First-principles data

Formula; Symmetry; System; Method; Remark; Result; experiment
PtPd2NiSi4; Pm; -; PET-OMAD-S (machine-learned potential); -; average volume per atom 14.0 Å3/atom; -
ZnSiN2; P3m1; -; DFT-PBEsol; -; direction-averaged hole mass m_h (harmonic mean) 0.635 m_0; -
RuPtCu2Al8; C222; -; DFT (LDA); -; formation energy from the elements -0.38 eV/atom; -
Mn2NH; R-3m; with the lattice vectors of Mn2NF; HSEsol; -; maximum atom-resolved spin moment 4.049 μB; -
CuBiNCl; R3m; -; rev-vdW-DF2; -; average volume per atom 17.7 Å3/atom; -
SnGe; Pmma; -; GFN1-xTB (tight binding); -; θ_D from the mean sound velocity 212.3 K; -
Ag2CO3; C2/m; with the lattice vectors of Na2CO3; DFT-PBEsol; -; calculated min. direct gap 0.707 eV; -
LaAgOSe; P3m1; -; DFT (LDA); -; average volume per atom 22.3 Å3/atom; -
Fe2PtNi; Pmmm; +0.8% biaxial strain in the (010) plane; DFT (LDA); -; total magnetic moment per atom 1.55 μB/atom; -
Pt6PbSb; P4/mmm; +0.75% uniaxial strain parallel to [110]; DFT-PBE; -; mean transverse normal strain -0.311 %; -
In2SbP; P-4m2; -; r2SCAN+D3(BJ)-ATM; -; formation energy from the elements -0.23 eV/atom; -
NiGeAs; F-43m; -; DFT (LDA); without LO-TO splitting; highest phonon wavenumber at q = 0 (without LO–TO splitting) 189 cm^-1; -
Al3B5As8; Cm; biaxial ε_∥ = -1%, (010) plane; DFT-r2SCAN; -; "a-axis length 12.59 angstrom; unit-cell parameter b 3.597 angstrom; c-axis length 12.10 angstrom; volumetric mass density 4.453 g/cc; average nearest-neighbor distance ⟨d_NN⟩ 2.056 angstrom; shortest Al–X distance (X in the first shell) 2.147 angstrom"; -
HfTa2O6; I4/mmm; -; MACE-MPA-0 (machine-learned potential); without LO-TO splitting; highest phonon wavenumber at q = 0 (without LO–TO splitting) 566 cm^-1; -
LaSnAlTiO6; F-43m; uniaxial [111] strain of +2%, laterally clamped; DFT-PBEsol; -; calculated min. direct gap 1.906 eV; -
Nb3Ag; Pm-3m; -; DFT-PBEsol; -; "electronic DOS in a window of about ±0.2 eV centered on the Fermi energy 1.267 states/eV per atom; avg. Fermi velocity v_F 3.836 10⁵ m/s"; -
Ca2ZrTiO6; P4/mmm; with the lattice vectors of Sr2ZrTiO6; rigid-ion Morse (force field); -; bulk modulus B 148 GPa; -
inverse perovskite Ba3PbO; -; -; DFT-PBEsol; -; "a-axis length 5.450 angstrom; volumetric mass density 6.516 g/cc; average nearest-neighbor distance ⟨d_NN⟩ 2.951 angstrom"; a = 5.489 Å (single crystal, 295 K, single-crystal X-ray diffraction)
Ca2NCl; R-3m; -; HSE06@PBE; -; calculated min. direct gap 3.687 eV; -
SrHfB4C4; P4/m; -; PET-OMAD-S (machine-learned potential); -; "C44 84.13 GPa; Poisson's ratio (Hill) 0.221; longitudinal sound speed in the polycrystalline material 7.636 km/s; polycrystalline transverse sound velocity 4.573 km/s; θ_D from the mean sound velocity 703.4 K"; -
InSc3AlN5; R3m; -; DFT-PBE; -; calculated band gap 0.90 eV; -
CdSnS2; P4mm; under 0.5 GPa pressure; rev-vdW-DF2; -; "a-axis length 5.016 angstrom; c-axis length 3.796 angstrom; volumetric mass density 5.133 g/cc; average nearest-neighbor distance ⟨d_NN⟩ 2.643 angstrom; shortest Cd–X distance (X in the first shell) 2.586 angstrom; first-shell Cd bond distance (max.) 2.586 angstrom"; -
thenardite (Na2SO4); Fddd; +4.5% biaxial strain in the (001) plane, other dimensions held; DFT-r2SCAN; doubtful; direction-averaged hole mass m_h (harmonic mean) 7.468 m_0; -
B4AlNAs4; R3m; on the lattice of B4AlNP4; DFT-PBEsol; without LO-TO splitting; highest phonon wavenumber at q = 0 (without LO–TO splitting) 996 cm^-1; -